SrCrO4 (P21/c) / r2SCAN meta-GGA / bulk modulus 61 GPa
LiBe2GaTe4 (I-42m) / r2SCAN meta-GGA / bulk modulus 45 GPa
K2Ga3 (I4/mmm) / r2SCAN meta-GGA / bulk modulus 27 GPa
Y2RuOs3 (P6_3/mmc) / r2SCAN meta-GGA / bulk modulus 212 GPa
MgNiSi2 (P2_1/m) / r2SCAN meta-GGA / bulk modulus 114 GPa
Nb2PtTe6 (C2/m) / r2SCAN+D4 / bulk modulus 39 GPa
gittinsite (CaZrSi2O7) / r2SCAN+rVV10 / bulk modulus 148 GPa
Pb(OH)Br (C2/m) / r2SCAN+rVV10 / bulk modulus 35 GPa
LuZrSb (I4/mmm) / r2SCAN meta-GGA / bulk modulus 86 GPa
ZrTi2C (Cmmm) / r2SCAN meta-GGA / bulk modulus 132 GPa
βII-lithium orthovanadate / r2SCAN meta-GGA / bulk modulus 70 GPa
V3Cr3Si2 (R32) / r2SCAN meta-GGA / bulk modulus 239 GPa
Ag2MgGeS4 (I-42m) / r2SCAN meta-GGA / bulk modulus 61 GPa
AgCuTiTe3 (C2/m) / r2SCAN meta-GGA / bulk modulus 41 GPa
Sb3O3S (R-3) / r2SCAN meta-GGA / bulk modulus 18 GPa
quartz-type BAsO4 (P3121) / r2SCAN meta-GGA / bulk modulus 87 GPa [observed: BAsO4 (I-4): bulk modulus 49 GPa (powder, high-pressure X-ray diffraction)]
SiSe (Pnma) / r2SCAN+D4 / bulk modulus 23 GPa
Ti4VGe3 (I4/mcm) / r2SCAN meta-GGA / bulk modulus 145 GPa
Rb2Sn2O3 (R-3m) / r2SCAN meta-GGA / bulk modulus 30 GPa
Li3Sn4Se8 (R-3m) / r2SCAN+rVV10 / bulk modulus 39 GPa
ordered Mg0.25Zn0.75O (Cm) / r2SCAN+rVV10 / bulk modulus 147 GPa
SrFeSbO5 (Pbam) / r2SCAN meta-GGA / bulk modulus 121 GPa
HfSb (Cmcm) / r2SCAN meta-GGA / bulk modulus 105 GPa
Mg2Ga (P-62c) / r2SCAN meta-GGA / bulk modulus 52 GPa
InV2O5 (Cmcm) / r2SCAN meta-GGA / bulk modulus 176 GPa
YNi4P2 (P42/mnm) / DFT (PBEsol) / bulk modulus 190 GPa
Sr3CaPd (Cm) / r2SCAN meta-GGA / bulk modulus 17 GPa
NaAlP2S6 (P-31c) / r2SCAN meta-GGA / bulk modulus 22 GPa
ordered ZnTe0.25Se0.75 (I-42m) / r2SCAN meta-GGA / bulk modulus 61 GPa
Nb3Mo2 (I4/mmm) / r2SCAN+rVV10 / bulk modulus 217 GPa
arsenopyrite-type RuAsS / r2SCAN+rVV10 / bulk modulus 171 GPa
alpha-zirconium / r2SCAN meta-GGA / bulk modulus 95 GPa [observed: bulk modulus 92 GPa (hcp (alpha), 300 K, XRD P-V-T data)]